Experiment gives SnFe3 (P63/mmc) a volume of 13.98 Å³/atom (diffraction). When hexagonal SnFe<sub>3</sub> is calculated with CHGNet 0.3.0 (machine-learned potential), the atomic volume is 14.2 Å3/atom.
As measured, CdIn2O4 (Fd-3m) has a volume of 13.75 Å³/atom (diffraction). When cubic spinel cadmium indate is calculated with vdW-DF-C09, the atomic volume is 14.1 Å3/atom.
We ran DFT (PBEsol) on WNbO<sub>4</sub> (#65) and found that its atomic volume is 11.3 Å3/atom.
Measurements on unstrained Sb2Te3 (R-3m) find a volume of 31.24 Å³/atom (diffraction). We ran DFT-LDA on antimony telluride (#166) (+0.75% uniaxial deformation along [11-20]) and found that its atomic volume is 31.4 Å3/atom.
In the lab, GaAs (F-43m) shows a volume of 22.59 Å³/atom (diffraction). We ran DFT (PBEsol) on gallium arsenide and found that its atomic volume is 22.7 Å3/atom.
When chromium niobate (#31) is calculated with PET-OMat-S (machine-learned potential), the atomic volume is 12.6 Å3/atom.
When Al<sub>4</sub>Ni<sub>3</sub>Pt (#6) is calculated with MACE-MPA-0 (machine-learned potential), the atomic volume is 12.9 Å3/atom.
In the lab, GaP (F-43m) shows a volume of 20.24 Å³/atom (diffraction). When wurtzite GaP (P63mc) is calculated with DFT (PBEsol), the atomic volume is 20.1 Å3/atom.
We ran PET-MAD-S 1.6 (machine-learned potential) on SnK<sub>4</sub>S<sub>4</sub> (#215) (biaxially strained by +1.5% in the (001) plane) and found that its atomic volume is 31.1 Å3/atom.
We ran r2SCAN meta-GGA on Ga<sub>5</sub>In<sub>5</sub>NiLa<sub>2</sub> (#119) and found that its atomic volume is 23.0 Å3/atom.
Measurements on Cu3Pd (Pm-3m) find a volume of 12.56 Å³/atom (diffraction). When L12 Cu<sub>3</sub>Pd (#221) is calculated with r2SCAN+rVV10, the atomic volume is 12.3 Å3/atom.
In experiments on BiKO2 (C2/c), the volume is 18.92 Å³/atom (diffraction). When BiKO<sub>2</sub> (#166) is calculated with SevenNet-0 (machine-learned potential), the atomic volume is 18.0 Å3/atom.
When Cu<sub>6</sub>PtRh (#187) (biaxially strained by +1% in the (10-10) plane) is calculated with SevenNet-l3i5 (machine-learned potential), the atomic volume is 12.8 Å3/atom.
When Cs2AgSbBr6 double perovskite (Fm-3m) is calculated with DFT-LDA, the atomic volume is 32.6 Å3/atom.
When PrFe4As12 (Im-3) is calculated with DFT (PBE), the atomic volume is 17.2 Å3/atom.
We ran DFT (PBEsol) on AlNbC2 (P3m1) and found that its atomic volume is 11.8 Å3/atom.